Simulation summary

DFT (r2SCAN) gives HfTiGe2Si2 (space group C2, no. 5) (+1.6% uniaxial strain along [001]) a cell volume per atom of 16.0 Å^3/atom.
DFT (PBEsol) gives MgZn4CdO6 (space group P3m1, no. 156) (+0.8% biaxial strain in the (0001) plane) a calculated smallest direct gap of 0.346 eV.
PET-OMat-S+D3(BJ) (machine-learned potential) gives ordered Si0.5Ge0.5 (space group P3m1, no. 156) a cell volume per atom of 21.3 Å^3/atom.
MACE-MPA-0 (machine-learned potential) gives rhombohedral AgBiSe2 (space group R-3m) (+3.6% uniaxial strain along [11-20]) (remark: without LO-TO splitting) a maximum zone-center phonon frequency (no LO-TO splitting) of 145 1/cm.
DFT (r2SCAN) gives cubic perovskite lithium tantalate a cell volume per atom of 12.2 Å^3/atom. Measurements on LiTaO3 (R3c) find a volume of 10.56 Å³/atom (diffraction).
DFT (PBEsol) gives cubic Cs3Sb (space group Fm-3m) (at 1.5 GPa) a conduction-band effective mass of 0.37 m₀.
DFT (PBE) gives MoTaS4 (space group P-6m2, no. 187) a calculated band-gap energy of 0.00 eV.
PBE0@PBE gives a two-dimensional structure of gallium nitride an E_vac − E_CBM of 2.45 eV.
DFT (PBEsol) gives BaPbTi2O6 (space group P4/mmm, no. 123) (-0.75% biaxial strain in the (001) plane) a ΔE vs. the undeformed cell of 1.643 meV per atom and an average in-plane stress (σxx + σyy)/2 (tensile > 0) of -2.743 GPa.
DFT (PBEsol) predicts that ordered Sn0.5Si0.5O2 (space group C2, no. 5) has a lattice parameter a of 5.252 angstrom, a b lattice parameter of 9.313 angstrom, a c lattice constant of 8.905 angstrom, a mass density of 3.215 g/cm^3, a mean NN distance of 1.700 angstrom and a β angle of the conventional unit cell of 90.86 °.
DFT (PBE) gives MgSiN2 (space group Ima2) a cell volume per atom of 12.0 Å^3/atom.
DFT (PBEsol) gives cubic perovskite rubidium magnesium fluoride (space group Pm-3m, no. 221) a static relative permittivity of 6.2.
PET-OMAD-S (machine-learned potential) predicts that CaGa2P2 (space group P6_3/mmc, no. 194) (at 1 GPa) (remark: without LO-TO splitting) has a maximum zone-center phonon frequency (no LO-TO splitting) of 313 1/cm.
MACE-MPA-0 (machine-learned potential) gives tungsten trioxide (space group P1, no. 1) (-2.25% biaxial strain in the (001) plane) (remark: doubtful) a ΔE vs. the undeformed cell of 8.568 meV per atom and an average in-plane stress (σxx + σyy)/2 (tensile > 0) of -3.887 GPa.
PET-OMAD-S (machine-learned potential) gives Li3CaGaTe4 (space group P-43m, no. 215) a modulus of rigidity (Hill average) of 15.96 GPa, a Young's modulus (Voigt–Reuss–Hill average) of 41.29 GPa, a stiffness matrix element C11 of 53.58 GPa, a stiffness matrix element C12 of 23.20 GPa and a stiffness matrix element C44 of 16.50 GPa.
AM05 predicts that ordered Ga0.5Al0.5Sb (space group Cm, no. 8) has a cell volume per atom of 23.0 Å^3/atom.
DFT (PBE) gives a two-dimensional structure of TaWSe4 a DOS near EF (about ±0.2 eV) of 0.545 states/eV per atom.
MACE-MPA-0 (machine-learned potential) predicts that Re3Mn3In2C2 (space group P-4m2, no. 115) (-3% biaxial strain in the (001) plane) (remark: not the ground state) has a ΔE vs. the undeformed cell of 30.13 meV per atom and an average in-plane stress (σxx + σyy)/2 (tensile > 0) of -12.99 GPa.
PET-OMat-S (machine-learned potential) gives CrTiNbN3 (space group P-3m1, no. 164) (P-3m1 order with 33% unlike pairs) a cell volume per atom of 9.8 Å^3/atom.
PBE+U gives Gd2Ni12As7 (space group P-6) a lattice parameter a of 9.363 angstrom and a c lattice constant of 3.856 angstrom.
DFT (PBE) predicts that tricopper arsenide (space group Pm-3m, no. 221) has a DOS near EF (about ±0.2 eV) of 0.296 states/eV per atom.
DFT (PBEsol) predicts that GeSi7C7Sn (space group P3m1) (-1% uniaxial strain along [0001]) has a DOS near EF (about ±0.4 eV) of 0.129 states/eV per atom, a ΔE vs. the undeformed cell of 1.513 meV per atom and a uniaxial stress σ (positive in tension) of -3.567 GPa.
SevenNet-0 (machine-learned potential) gives RuNbO4 (space group P2_1/c, no. 14) a modulus of rigidity (Hill average) of 65.72 GPa, a Young's modulus (Voigt–Reuss–Hill average) of 180.3 GPa, a Poisson's ratio νH in the Hill approximation of 0.372, a vL (polycrystal) of 6.911 km s⁻¹, a S-wave velocity of the polycrystalline material of 3.124 km s⁻¹ and a Debye temperature from elastic constants of 477.4 K.
DFT (PBEsol) predicts that ordered Ge0.2Si0.8 (space group R-3m, no. 166) has a bulk modulus B of 89 GPa.
PBEsol+D3(BJ) predicts that ordered Ba0.5Sr0.5O (space group R-3m, no. 166) (-4.5% biaxial strain in the (0001) plane) has a static relative permittivity of 29.7.
MACE-MPA-0 (machine-learned potential) gives WCrB8 (space group C2/m, no. 12) a modulus of rigidity (Hill average) of 218.9 GPa and a Young's modulus (Voigt–Reuss–Hill average) of 529.7 GPa.
GW (G0W0@PBE) gives wurtzite aluminum antimonide (-2.25% uniaxial strain along [0001], other dimensions held) a calculated band-gap energy of 1.41 eV. In experiments on unstrained AlSb (phase not stated), the band gap is 1.6 eV (indirect, conduction minimum near X).
PBEsol+SOC gives tin monosulfide (space group P6_3mc, no. 186) a calculated smallest direct gap of 0.518 eV. Experimentally, SnS (orthorhombic, Pnma) has a smallest direct gap of 1.3 eV (bulk).
DFT (PBEsol) gives a two-dimensional structure of BiAsN2F2 (remark: doubtful) a b lattice parameter of 5.858 angstrom.
DFT (r2SCAN) predicts that NbV2C2Sn (space group Imm2, no. 44) (at 3 GPa) has a DOS near EF (about ±0.2 eV) of 0.594 states/eV per atom.
PW91 predicts that chromium borate (space group R-3c, no. 167) (spins alternating (0001) planes) has a net spin moment of 0.00 Bohr magnetons per atom.
revPBE+D3(BJ) gives ordered Si0.5Sn0.5 (space group R3m, no. 160) (-2.25% uniaxial strain along [11-20]) a calculated band-gap energy of 0.00 eV.